A neutral Al vacancy (site 2 of 2) in Ga3Al2N5 in R3m (40-atom cell) was studied in r2SCAN, where its max. atomic spin moment m_s equals 0.544 μ_B.

beta-tin Si was studied in SCC-DFTB (tight binding), where its DOS within ~0.4 eV of E_F equals 0.388 states/eV per atom.

2H-Si0.5Ge0.5 was studied in r2SCAN, where its a-axis lattice constant equals 3.903 Å and its c equals 6.452 Å.

Within r2SCAN, Cu2InAlO4 in R-3m (remark: doubtful: it includes the strain energy of another functional's geometry) is found to have a formation energy per atom of -1.73 eV/atom.

A (001) slab of tetragonal Fe2Mn in I4/mmm, No. 139 (d_slab = 5.3 Å) was studied in PBEsol (remark: doubtful), where its DOS within ~0.2 eV of E_F equals 1.270 states/eV per atom, its spin polarisation near the Fermi level equals 0.92 % and its max. atomic spin moment m_s equals 2.041 μ_B.

Within LDA, a (11-20) slab of ordered GaP0.5Sb0.5 (approx. thickness 8 Å, Bi instead of the outermost Sb) is found to have an electron affinity χ of 3.98 eV.

Within PBE, orthorhombic Hf2SiGeO8 in Immm, No. 71 is found to have a K_0 of 223 GPa.

N substituting for S (next to 1 Mo and 2 Ta) in TaMo2ReS8 in Pmm2 (1 in 16) was studied in r2SCAN+D3(BJ), where its a-axis lattice constant equals 3.219 Å, its b-axis lattice constant equals 11.99 Å, its c equals 5.532 Å, its average nearest-neighbor distance at the 3-coordinate dopant site equals 2.000 Å and its relative change in volume per atom equals -0.846 %.

Within PW91, D019 WCo3 in P6_3/mmc, No. 194 is found to have a DOS within ~0.2 eV of E_F of 0.708 states/eV per atom, a spin polarisation near the Fermi level of -13.85 % and a max. atomic spin moment m_s of 0.344 μ_B.

A (111) slab of cuprite Cu2O (d_slab = 9.8 Å) was studied in LDA+U, where its ionization energy equals 5.42 eV. In the lab, the (111) surface of Cu2O (Pn-3m) shows an ionisation energy of 5.78 eV ((111) face, 90 K, 6 eV laser photoemission).

A neutral Mo vacancy (site 2 of 2) in monoclinic Mo2RuN3 in Cc, No. 9 (simulation box of 36 atoms) was studied in PBEsol, where its DOS within ~0.4 eV of E_F equals 0.537 states/eV per atom.

Within PBEsol, K4ZnP2 in R-3m is found to have an a-axis lattice constant of 5.580 Å and a c of 25.93 Å. When K4ZnP2 (R-3m) is measured, a = 5.664 Å (single crystal, single-crystal X-ray diffraction).